Computed values

Compound, Symmetry, Case, observed, Functional, Remark, Computed band gap [eV]
chalcopyrite copper gallium diselenide, -, -, "band gap = 1.63 eV (chalcopyrite, 298 K)", PBE0, -, 2.0
MnZnO3, R32, -, -, HSE06, -, 3.0
Ti3Al3C5, P6_3/mmc, "(0001) biaxial strain, ε∥ = +2%, ε⊥ = 0", -, r2SCAN, -, 0.0
Y2ScIn3N6, C2, "+2.4% [001] uniaxial strain, lateral dimensions fixed", -, GLLB-SC, -, 2.2
Na6Se2O8FCl, Fm-3m, using the Na6S2O8FCl cell parameters, -, PBE+D4, -, 4.1
Si6C5Ge, P3m1, -, -, WC, -, 0.0
ScNi2Se3F, P-6m2, on the lattice of ScZn2Se3F, -, PBEsol, -, 0.0
VMoSSe3, P3m1, using the WMoSSe3 cell parameters, -, rVV10, -, 0.0
In, Im-3m, -, "In (I4/mmm): band gap = 0 eV (a metal, no gap)", LAK, -, 0.0
Ba2RuMnBi4, I-4m2, -, -, PBE, doubtful, 0.0
Au2BiAlO4, P-3m1, -, -, HSE06, -, 1.0
Hf4Ti3N7, C2/m, uniaxially strained by +1% along [010], -, LDA, -, 0.0
hcp thulium, -, +3% biaxial strain parallel to (0001), "unstrained Tm (P63/mmc): band gap = 0 eV (a metal, no gap)", LDA, -, 0.0
ordered Si0.5Ge0.5O2, Cmmm, -, -, GW (G0W0@LDA), -, 5.0
LaScTa2Se8, Cm, -, -, PBEsol, doubtful: the gap is so narrow that the bands may be crossed or inverted, 0.1
ordered MoS0.5Se1.5, P-3m1, +0.8% biaxial strain parallel to (0001), -, LDA, -, 0.4
ordered Ge1.5Si1.5N4, R3, -, -, HSE06@PBE, -, 4.4
FeNi2, Cmmm, +1.5% biaxial strain in the (100) plane, -, RPBE, -, 0.0
cubic perovskite KMgF3, Pm-3m, -, -, GW (G0W0@PBE), -, 11.1
Ta2VC3, Immm, -1.2% biaxial strain parallel to (001), -, r²SCAN+rVV10, -, 0.0
NiCuZn2, Pmmm, +1.2% biaxial strain parallel to (010), -, PBE, -, 0.0
GeSi2O6, C2, +3% shear strain between [010] and [100], -, AM05, -, 4.7
silver orthovanadate, P-1, "(001) biaxial strain, ε∥ = +3%, ε⊥ = 0", -, HSE06, -, 2.2
InGaBN3, Cm, on the lattice of InAlBN3, -, PBE, -, 1.4
La2Ni2Ga3Al, Amm2, +1.5% biaxial strain parallel to (010), -, PBEsol, -, 0.0
La2SSe2, P-6m2, -1% biaxial strain in the (10-10) plane, -, GW (G0W0@PBE), -, 2.0
PAsO4, Pnma, -2.4% biaxial strain parallel to (001), -, HSE06@PBE, -, 6.3
ordered In0.25Ga0.75P, Cm, -, -, GW (G0W0@PBE), -, 2.0
Ru5Pt3, P-6m2, +1.6% biaxial strain parallel to (0001), -, optB88-vdW, -, 0.0
rhombohedral B13C2, -, -0.75% biaxial strain parallel to (10-10), -, PBEsol, -, 0.0
NbZr2TiO8, C222, -, -, r2SCAN, -, 0.0
KNaPt4Se3S3, Cm, +1.6% biaxial strain in the (001) plane, -, r2SCAN, -, 1.1